First-principles data

Within BLYP, monoclinic Ni<sub>2</sub>PtPdSi<sub>4</sub> [Pm, no. 6] is found to have an average DOS within approximately ±0.2 eV of the Fermi level of 0.303 states/eV per atom. tetragonal Ag<sub>2</sub>SrSi<sub>2</sub> [I4/mmm, no. 139] (-2% (001) biaxial strain) was studied in PBEsol, where its average DOS within approximately ±0.2 eV of the Fermi level equals 0.273 states/eV per atom, its energy relative to the unstrained structure equals 6.172 meV atom⁻¹ and its ⟨σ<sub>∥</sub>⟩ (tension positive) equals -2.689 GPa. Ni2HgSi [P4/mmm] (at 12 GPa) was studied in PBE, where its average DOS within approximately ±0.2 eV of the Fermi level equals 0.335 states/eV per atom and its mean Fermi velocity ⟨v<sub>F</sub>⟩ equals 6.421 10⁵ m/s. Cu3Mn3AsSb2 [P3m1] was studied in PBE, where its average DOS within approximately ±0.2 eV of the Fermi level equals 0.494 states/eV per atom, its degree of spin polarisation around E<sub>F</sub> equals -24.77 % and its largest atomic spin magnetic moment equals 3.816 Bohr magnetons. CaCu5-type Co<sub>5</sub>Y (+2.25% (0001) biaxial strain) was studied in r²SCAN, where its average DOS within approximately ±0.2 eV of the Fermi level equals 1.190 states/eV per atom, its degree of spin polarisation around E<sub>F</sub> equals -76.48 % and its largest atomic spin magnetic moment equals 1.901 Bohr magnetons. In experiments on unstrained Co5Y (P6/mmm), the ordered moment is 1.77 μB (for Co, polarized neutron diffraction). tetragonal MoGeHf [I4mm, no. 107] was studied in LAK, where its average DOS within approximately ±0.2 eV of the Fermi level equals 0.305 states/eV per atom and its mean Fermi velocity ⟨v<sub>F</sub>⟩ equals 3.167 10⁵ m/s. Within PBE, ZnNiPCl [I-4m2] (at 3 GPa) is found to have an average DOS within approximately ±0.2 eV of the Fermi level of 0.550 states/eV per atom. Within PBEsol, a sheet of MoVS4 is found to have an average DOS within approximately ±0.2 eV of the Fermi level of 0.532 states/eV per atom. Within PBE, CsCl-type RuSi (remark: doubtful) is found to have an average DOS within approximately ±0.2 eV of the Fermi level of 0.140 states/eV per atom. Within LDA, InVAs2I2 [Cm] (remark: doubtful) is found to have an average DOS within approximately ±0.2 eV of the Fermi level of 0.455 states/eV per atom and a degree of spin polarisation around E<sub>F</sub> of 36.33 %. Cu [Fm-3m] was studied in rVV10, where its average DOS within approximately ±0.2 eV of the Fermi level equals 0.307 states/eV per atom, its mean Fermi velocity ⟨v<sub>F</sub>⟩ equals 10.90 10⁵ m/s, its Voigt–Reuss–Hill shear modulus equals 47.74 GPa, its E<sub>VRH</sub> equals 128.2 GPa, its c<sub>11</sub> equals 168.4 GPa and its c<sub>12</sub> equals 119.1 GPa. Experimentally, Cu (Fm-3m) has a shear modulus of 48.3 GPa (293 K, isotropic aggregate), a Young's modulus of 129.8 GPa (fcc), a C11 of 168 GPa (single crystal, 300 K) and a C12 of 123.9 GPa (single crystal, 293 K, adiabatic). trigonal Al<sub>5</sub>CuNiPt<sub>2</sub> [P3m1, no. 156] was studied in MS2, where its average DOS within approximately ±0.2 eV of the Fermi level equals 0.509 states/eV per atom. Within PBE, trigonal MoTa<sub>2</sub> [P-3m1, no. 164] is found to have an average DOS within approximately ±0.2 eV of the Fermi level of 0.946 states/eV per atom and a mean Fermi velocity ⟨v<sub>F</sub>⟩ of 4.569 10⁵ m/s. A freestanding sheet of SbTe<sub>2</sub> was studied in PBE, where its average DOS within approximately ±0.2 eV of the Fermi level equals 0.750 states/eV per atom. Within rSCAN, orthorhombic Mo<sub>2</sub>Hf<sub>2</sub>CN [Cmmm, no. 65] (in the unit cell of Ti<sub>2</sub>Mo<sub>2</sub>CN) is found to have an average DOS within approximately ±0.2 eV of the Fermi level of 0.559 states/eV per atom. Ni4SiPd3 [Pm] (spins alternating (010) planes) was studied in PBE, where its average DOS within approximately ±0.2 eV of the Fermi level equals 1.304 states/eV per atom and its largest atomic spin magnetic moment equals 0.000 Bohr magnetons. Within PBE, α-Zr is found to have an average DOS within approximately ±0.2 eV of the Fermi level of 1.026 states/eV per atom, a mean Fermi velocity ⟨v<sub>F</sub>⟩ of 2.875 10⁵ m/s and an energy relative to bcc of -81.29 meV atom⁻¹. trigonal ordered Ta<sub>0.5</sub>Nb<sub>0.5</sub>P [P3m1, no. 156] was studied in LDA (remark: doubtful), where its average DOS within approximately ±0.2 eV of the Fermi level equals 0.414 states/eV per atom. L11 CuPt [R-3m, no. 166] was studied in PBEsol (remark: doubtful), where its average DOS within approximately ±0.2 eV of the Fermi level equals 0.422 states/eV per atom. Within PBEsol, monoclinic ordered Sn<sub>0.5</sub>Ge<sub>0.5</sub> [C2/m, no. 12] (+3% (010) biaxial strain) is found to have an average DOS within approximately ±0.2 eV of the Fermi level of 0.458 states/eV per atom, an energy relative to the unstrained structure of 14.14 meV atom⁻¹ and a ⟨σ<sub>∥</sub>⟩ (tension positive) of 0.850 GPa. Within PW91, trigonal AlGaNAs [P3m1, no. 156] is found to have an average DOS within approximately ±0.2 eV of the Fermi level of 0.145 states/eV per atom. Within PBEsol+U, cubic ordered SrW<sub>0.5</sub>Mo<sub>0.5</sub>O<sub>3</sub> [Fm-3m, no. 225] is found to have an average DOS within approximately ±0.2 eV of the Fermi level of 0.166 states/eV per atom, a degree of spin polarisation around E<sub>F</sub> of -99.98 % and a largest atomic spin magnetic moment of 2.221 Bohr magnetons. Ru2IrCuAl2 [P4/mmm] was studied in PBEsol, where its average DOS within approximately ±0.2 eV of the Fermi level equals 0.975 states/eV per atom. Within PBEsol, a freestanding sheet of ReWSe<sub>4</sub> is found to have an average DOS within approximately ±0.2 eV of the Fermi level of 0.242 states/eV per atom. Within PBE, hexagonal TiBaTe<sub>3</sub> [P6<sub>3</sub>/mmc, no. 194] is found to have an average DOS within approximately ±0.2 eV of the Fermi level of 0.432 states/eV per atom. Within LDA, Mo is found to have an average DOS within approximately ±0.2 eV of the Fermi level of 0.638 states/eV per atom and a mean Fermi velocity ⟨v<sub>F</sub>⟩ of 7.756 10⁵ m/s. Within PBE, Zr3AlN [Cmcm] (-1.5% biaxial strain in the (001) plane, other dimensions held) is found to have an average DOS within approximately ±0.2 eV of the Fermi level of 0.613 states/eV per atom, an energy relative to the unstrained structure of 8.694 meV atom⁻¹ and a ⟨σ<sub>∥</sub>⟩ (tension positive) of -5.237 GPa. orthorhombic SnPd [Pnma, no. 62] (+2% (100) biaxial strain) was studied in r²SCAN, where its average DOS within approximately ±0.2 eV of the Fermi level equals 0.266 states/eV per atom and its ⟨σ<sub>∥</sub>⟩ (tension positive) equals 1.611 GPa. Within r²SCAN+rVV10, monoclinic ReVNb<sub>2</sub> [P2/m, no. 10] (+2% axial strain in the [010] direction) is found to have an average DOS within approximately ±0.2 eV of the Fermi level of 0.758 states/eV per atom and a mean Fermi velocity ⟨v<sub>F</sub>⟩ of 4.922 10⁵ m/s. hcp Lu was studied in r²SCAN+D3(BJ), where its average DOS within approximately ±0.2 eV of the Fermi level equals 1.631 states/eV per atom and its mean Fermi velocity ⟨v<sub>F</sub>⟩ equals 3.075 10⁵ m/s. Within r²SCAN, tetragonal CdSnSe<sub>2</sub> [P4/mmm, no. 123] (+1.2% axial strain in the [001] direction) is found to have an average DOS within approximately ±0.2 eV of the Fermi level of 0.174 states/eV per atom, an energy relative to the unstrained structure of 1.114 meV atom⁻¹ and a stress along the uniaxial loading direction (positive for tension) of 1.285 GPa. rhombohedral ZnAu<sub>3</sub> [R-3m, no. 166] was studied in MS2, where its average DOS within approximately ±0.2 eV of the Fermi level equals 0.281 states/eV per atom and its mean Fermi velocity ⟨v<sub>F</sub>⟩ equals 10.51 10⁵ m/s.